DFT results

HSE gives rhombohedral boron nitride a theoretical E<sub>g</sub> (direct) of 6.11 eV. Measurements on BN (hexagonal (layered), P63/mmc) find a smallest direct gap of 6.42 eV (film, 300 K, photocurrent excitation spectroscopy).

HSE predicts that monoclinic InAlO<sub>3</sub> (C2/m) has a theoretical E<sub>g</sub> (direct) of 4.47 eV, a theoretical fundamental gap including spin–orbit effects of 4.34 eV, a mass density of 5.36 g/cm^3 and an energy above the convex hull of competing phases of 33 meV atom⁻¹.

rev-vdW-DF2 gives triclinic TlGa<sub>8</sub>Br<sub>8</sub>Cl<sub>7</sub> (P1) a theoretical E<sub>g</sub> (direct) of 1.96 eV.

HSE gives orthorhombic YWN<sub>3</sub> (Pna2<sub>1</sub>) a theoretical E<sub>g</sub> (direct) of 2.20 eV.

HSEsol predicts that tetragonal copper selenophosphate (I-42m) has a theoretical E<sub>g</sub> (direct) of 1.27 eV, a theoretical fundamental gap including spin–orbit effects of 1.16 eV, a mass density of 5.58 g/cm^3 and an energy above the convex hull of competing phases of 8 meV atom⁻¹. Experimentally, Cu3PSe4 (Pmn21) has a band gap of 1.35 eV (optical band gap).

HSE gives monoclinic lead pyroarsenate (C2) a theoretical E<sub>g</sub> (direct) of 3.65 eV.

HSE predicts that triclinic MgWO<sub>4</sub>·H<sub>2</sub>O (P-1) has a theoretical E<sub>g</sub> (direct) of 6.71 eV and a theoretical fundamental gap including spin–orbit effects of 6.59 eV.

HSE predicts that Ag2Cd2InV3O12 (Cc) has a theoretical E<sub>g</sub> (direct) of 3.63 eV.

HSE predicts that tetragonal Ba<sub>2</sub>CuInO<sub>3</sub>Te (P4/nmm) has a theoretical E<sub>g</sub> (direct) of 0.74 eV, a theoretical fundamental gap including spin–orbit effects of 0.51 eV, a mass density of 6.67 g/cm^3 and an energy above the convex hull of competing phases of -16 meV atom⁻¹.

HSE gives CuAlS2 (Pna21) a theoretical E<sub>g</sub> (direct) of 3.36 eV. Experiment gives CuAlS2 (I-42d) a band gap of 3.49 eV (300 K, optical).

HSE gives monoclinic PbSnSe<sub>2</sub> (Cm) a theoretical E<sub>g</sub> (direct) of 1.01 eV.

r²SCAN predicts that inverse perovskite Ba<sub>3</sub>GeO (Pnma) has a theoretical E<sub>g</sub> (direct) of 0.52 eV. Measurements on it find an optical gap of 0.58 eV (at an unstated temperature, by diffuse reflectance, on a polycrystal).

HSE gives tetragonal AgAlSi<sub>2</sub>As<sub>4</sub> (I-4) a theoretical E<sub>g</sub> (direct) of 1.44 eV and a mass density of 4.57 g/cm^3.

r²SCAN gives BaRuO3 (P-6m2) a theoretical E<sub>g</sub> (direct) of 0.49 eV.

HSE predicts that monoclinic strontium orthotellurate (P2<sub>1</sub>/c) has a theoretical E<sub>g</sub> (direct) of 5.42 eV, a theoretical fundamental gap including spin–orbit effects of 5.23 eV, a mass density of 5.44 g/cm^3 and an energy above the convex hull of competing phases of -174 meV atom⁻¹.

HSE predicts that Cs4Mg3H10 (I4/mmm) has a theoretical E<sub>g</sub> (direct) of 4.48 eV.

HSE gives cubic Zr<sub>3</sub>Ni<sub>3</sub>Sb<sub>4</sub> (I-43d) a theoretical E<sub>g</sub> (direct) of 0.90 eV.

HSE predicts that monoclinic SrGaAlSiO<sub>6</sub> (P2<sub>1</sub>/c) has a theoretical E<sub>g</sub> (direct) of 5.97 eV and a theoretical fundamental gap including spin–orbit effects of 5.97 eV.

HSE predicts that monoclinic Ca<sub>2</sub>Pt(OH)<sub>2</sub>S<sub>2</sub> (C2/m) has a theoretical E<sub>g</sub> (direct) of 2.85 eV.

HSE predicts that orthorhombic Y<sub>2</sub>BiSbO<sub>7</sub> (C222<sub>1</sub>) has a theoretical E<sub>g</sub> (direct) of 4.29 eV.

HSE predicts that Ca4Ga4Al2O12(O2) (Cm) has a theoretical E<sub>g</sub> (direct) of 4.72 eV, a theoretical fundamental gap including spin–orbit effects of 4.68 eV, a mass density of 3.25 g/cm^3 and an energy above the convex hull of competing phases of 23 meV atom⁻¹.

HSE gives SbO2(OH) (P-1) a theoretical E<sub>g</sub> (direct) of 3.73 eV.

r²SCAN gives monoclinic BiSc<sub>3</sub>Ti<sub>5</sub>O<sub>16</sub> (C2/m) a theoretical E<sub>g</sub> (direct) of 2.66 eV.

HSE gives Ca4Bi2O (Pnma) a theoretical E<sub>g</sub> (direct) of 1.46 eV.

HSE predicts that monoclinic Rb<sub>3</sub>Zr<sub>2</sub>I<sub>6</sub>Br (C2/c) has a theoretical E<sub>g</sub> (direct) of 1.03 eV.

r²SCANh predicts that cubic magnesium nitride has a theoretical E<sub>g</sub> (direct) of 2.88 eV, a mass density of 2.76 g/cm^3 and an energy above the convex hull of competing phases of -371 meV atom⁻¹. Experimentally, it has a band gap of 2.8 eV (anti-bixbyite) and a density of 2.72 g/cm³ (X-ray density).

HSE predicts that NaAgGa2O4 (P-3m1) has a theoretical E<sub>g</sub> (direct) of 4.08 eV, a theoretical fundamental gap including spin–orbit effects of 2.80 eV, a mass density of 6.23 g/cm^3 and an energy above the convex hull of competing phases of 25 meV atom⁻¹.

HSE predicts that Mg2ZnTeS2 (Cmc21) has a theoretical E<sub>g</sub> (direct) of 3.50 eV and a theoretical fundamental gap including spin–orbit effects of 3.34 eV.

HSE gives monoclinic LiPrO<sub>2</sub> (P2<sub>1</sub>/c) (remark: 4f levels left out) a theoretical E<sub>g</sub> (direct) of 5.25 eV.

HSE gives tetragonal beryllium silicon nitride (P4<sub>1</sub>2<sub>1</sub>2) a theoretical E<sub>g</sub> (direct) of 6.62 eV.

HSE predicts that Sr2SnO4 (Pbam) has a theoretical E<sub>g</sub> (direct) of 4.27 eV. Experimentally, Sr2SnO4 (Cmce) has an optical gap of 4.6 eV (roughly, at an unstated temperature, by optical absorption).

HSE predicts that CdAl2GeAs4 (I-4) has a theoretical E<sub>g</sub> (direct) of 1.14 eV.